According to r²SCAN+D3(BJ), rhombohedral MgZnSn2O6 (space group R3, #146) (+0.75% biaxial strain parallel to (0001)) has a directional harmonic mean hole mass ⟨1/mh*⟩⁻¹ of 2.080 m0.
According to PBEsol, hexagonal VAs2 (vanadium diarsenide) (space group P6222, #180) has a near-Fermi-level density of states (DOS, window half-width ≈ 0.2 eV) of 0.752 states/eV per atom.
According to PET-OMAD-S (machine-learned potential), Na6S5O (space group P31m) (+1.2% biaxial strain in the (0001) plane) has a volume of 21 A^3/atom.
According to HSE06@PBE, tetragonal Pb2ZrSnO6 (space group I4/m, #87) (at p = 8 GPa) has a theoretical band-gap energy of 3.3 eV.
According to HSE06@PBE, a sheet of Bi2S3 (bismuth sulfide) (cell parameters taken from Bi2Se3) has a theoretical band-gap energy of 1.4 eV.
At the PBEsol level, half-Heusler ScPtSb (space group F-43m, #216) shows a density of 9.557 g/cm3, a mean nearest-neighbour (NN) spacing of 2.733 Å, a unit-cell parameter a of 6.312 Å and a ⟨dNN⟩ (Pt site, 8-fold coordination) of 2.733 Å. Measurements on it find a = 6.312 Å (powder).
At the PET-OMat-S (machine-learned potential) level, CrB-type NdGa (+2% equibiaxial strain in (010), other strain components zero) shows an energy difference ΔE with respect to the unstrained lattice of 7.346 meV atom⁻¹ and an avg. in-plane stress (+ = tension) of 2.164 GPa.
At the PBE level, tetragonal ordered Sn0.25Si0.25Ge0.5 (space group P-4m2, #115) (-1% biaxial strain parallel to (001)) shows a volume of 25 A^3/atom.
According to r2SCAN, cubic Hf4Ni7Ge6 (space group Im-3m, #229) (uniaxial strain ∥ [001]: +1.6%) has a density of 10.70 g/cm3, a mean nearest-neighbour (NN) spacing of 2.511 Å, a minimum first-shell coordination distance d_min of Ge of 2.429 Å, a maximum distance from Ge to its first-shell neighbors of 2.510 Å and an avg. transverse strain εT of -0.534 %.
At the PET-OMat-S (machine-learned potential) level, trigonal W2Nb2Se3Te5 (space group P3m1, #156) (remark: doubtful: it includes the strain energy of another functional's geometry) shows an enthalpy of formation of -0.4 eV atom⁻¹.
According to HSEsol, orthorhombic Ag2CoSnS4 (space group Fmm2, #42) has a maximum local spin moment of 2.408 μ_B.
According to PET-MAD-S 1.6 (machine-learned potential), K4Cl3Br (space group R-3m) has a min. optical phonon freq. at Γ (imag. as negative) of 53.67 cm^-1.